Simulation summary

| Compound | Space group | System | observed | Method | Volume [Å³ per atom] |
|---|---|---|---|---|---|
| cubic Ti$_3$GaH | Pm$\bar{3}$m, cubic | - | - | r2SCAN meta-GGA | 13 |
| Rb2Bi3 | Immm | - | - | r2SCAN+rVV10 | 41 |
| tetragonal CaGeN | P4/nmm, tetragonal | - | - | r2SCAN+rVV10 | 16 |
| tetragonal W$_3$Mo$_4$ | I4/mmm, tetragonal | - | - | r2SCAN meta-GGA | 16 |
| hexagonal MnIr$_3$ | P6$_3$/mmc, hexagonal | - | - | r2SCAN meta-GGA | 14 |
| hR6-CaSi$_2$ | - | - | CaSi2 (P-3m1): volume 22.25 Å³/atom (diffraction) | r2SCAN+rVV10 | 22 |
| brannerite CdV$_2$O$_6$ | - | - | volume 12.01 Å³/atom (diffraction) | r2SCAN meta-GGA | 12 |
| orthorhombic Ca$_2$NbO$_4$ | Pbam, orthorhombic | - | - | r2SCAN+rVV10 | 13 |
| rhombohedral Pt$_{15}$Sc$_{16}$WO$_{56}$ | R$\bar{3}$m, rhombohedral | - | - | r2SCAN meta-GGA | 11 |
| orthorhombic Ba$_2$CdAs$_2$ | Cmc2$_1$, orthorhombic | - | volume 32.18 Å³/atom (150 K, diffraction) | r2SCAN meta-GGA | 33 |
| hexagonal SrPd$_6$Ga$_4$ | P$\bar{6}$m2, hexagonal | - | - | r2SCAN+rVV10 | 16 |
| cubic AcAlO$_3$ | Pm$\bar{3}$m, cubic | - | - | r2SCAN+rVV10 | 11 |
| HfSn11O24 | Pmmm | - | - | r2SCAN meta-GGA | 12 |
| tetragonal Bi$_7$Al$_{16}$NbSe$_{32}$ | I4, tetragonal | - | - | r2SCAN meta-GGA | 28 |
| wadsleyite (Mg$_2$SiO$_4$) | - | - | volume 9.61 Å³/atom (diffraction) | r2SCAN+rVV10 | 10 |
| hexagonal Hf$_4$AlC$_2$N | P6$_3$mc, hexagonal | - | - | r2SCAN meta-GGA | 14 |
| rhombohedral Mg$_3$Pd$_3$Zn$_2$ | R3m, rhombohedral | - | - | r2SCAN+rVV10 | 15 |
| Hf4Sn2CN | P-3m1 | - | - | r2SCAN meta-GGA | 17 |
| tetragonal Sr$_4$CuFe$_3$O$_{12}$ | P4/mmm, tetragonal | - | - | r2SCAN+U | 11 |
| Sr16Ge7RuO32 | P1 | - | - | r2SCANh | 15 |
| rhombohedral Cs$_2$Pd$_2$Hg | R$\bar{3}$m, rhombohedral | - | - | r2SCAN meta-GGA | 43 |
| TiTaMo | Cm | no spin | - | r2SCAN meta-GGA | 17 |
| trigonal Ga$_2$S$_3$ | P$\bar{3}$m1, trigonal | - | Ga2S3 (Cc): volume 21.34 Å³/atom (294 K, diffraction) | r2SCAN+rVV10 | 19 |
| CeCo3Cu2 | P6/mmm | - | - | r2SCAN meta-GGA | 14 |